Simulation summary

Calculations on hexagonal MnS (manganese sulfide) (#194) with HSE06 yield a calculated E_gap of 2.3 eV.
With GW (G0W0 from r²SCAN), we obtain for monoclinic Cs₂Nb₂OSe₅ (#4) (start: r²SCAN) a calculated E_gap of 2.0 eV.
With r²SCAN, we obtain for monoclinic ordered Sr₀.₅Ca₃.₅Pd (#12) a calculated E_gap of 0.0 eV.
With HSE06, we obtain for monoclinic Hg₃Sb₂F₁₂ (#5) a calculated E_gap of 3.0 eV.
With HSE06, we obtain for hexagonal yttrium aluminum carbide YAl₃C₃ (#194) a calculated E_gap of 0.6 eV.
Measurements on Al2SiO5 (Pnma) find a band gap of 9.1 eV (single crystal, XPS valence edge plus core-level electron energy loss onset). With HSE06, we obtain for sillimanite (Al2SiO5) (Pnma) a calculated E_gap of 7.1 eV.
In the lab, TlCl (Pm-3m) shows a band gap of 3.2 eV (cubic). Calculations on B2 thallium chloride with G0W0 with spin-orbit coupling yield a calculated E_gap of 3.2 eV.
Calculations on Li2In4S5 (P-3m1) with HSE06 yield a calculated E_gap of 0.5 eV.
With r²SCAN+rVV10, we obtain for monoclinic bismuth mercury oxide Bi₂HgO₄ (#12) a calculated E_gap of 2.3 eV.
Calculations on monoclinic RbSeO₂F (#8) with HSE06 yield a calculated E_gap of 3.9 eV.
With HSE06, we obtain for rhombohedral ReSi₂CN₃ (#160) a calculated E_gap of 2.1 eV.
Calculations on hexagonal lithium phosphide with HSE06 yield a calculated E_gap of 1.3 eV.
Experimentally, BiNbO4 (Pnna) has an optical gap of 3.08 eV (at an unstated temperature, by diffuse reflectance, on a polycrystal). With r²SCAN+D3, we obtain for BiNbO4 (Cc) a calculated E_gap of 3.4 eV.
Calculations on trigonal Hg₂CdBr₂F₄ (#164) with GW (G0W0 from r²SCAN) yield a calculated E_gap of 2.9 eV.
In the lab, TlS (I4/mcm) shows a band gap of 0.9 eV. Calculations on tetragonal TlS (I4/mcm) with HSE06 yield a calculated E_gap of 1.3 eV.
With HSE06, we obtain for monoclinic BeCN₂ (#8) a calculated E_gap of 3.9 eV.
In the lab, Bi2Se3 (rhombohedral tetradymite, R-3m) shows a band gap of 0.22 eV (10 K, luminescence). With HSE06, we obtain for monoclinic Bi₂Se₃ (bismuth selenide) (#12) a calculated E_gap of 0.8 eV.
Calculations on triclinic lead magnesium indium oxide Pb₄MgIn₂O₈ (#2) with HSE06 yield a calculated E_gap of 2.6 eV.
In the lab, SnI2 (C2/m) shows a band gap of 2.4 eV. With optB86b-vdW, we obtain for orthorhombic SnI₂ (tin(II) iodide) (#36) a calculated E_gap of 1.2 eV.
Calculations on monoclinic NbTe₄I (#12) with HSE06 yield a calculated E_gap of 0.7 eV.
With r²SCAN, we obtain for rhombohedral Os-Pt compound Os₂Pt (#166) a calculated E_gap of 0.0 eV.
With HSE06, we obtain for monoclinic potassium strontium zinc oxide K₂SrZn₂O₄ (#12) a calculated E_gap of 3.5 eV.
With HSE06, we obtain for Ba2PbZrO6 (R32) a calculated E_gap of 2.7 eV.
With HSE06, we obtain for orthorhombic ordered Mg₀.₇₅Cd₀.₂₅O (#65) a calculated E_gap of 4.0 eV.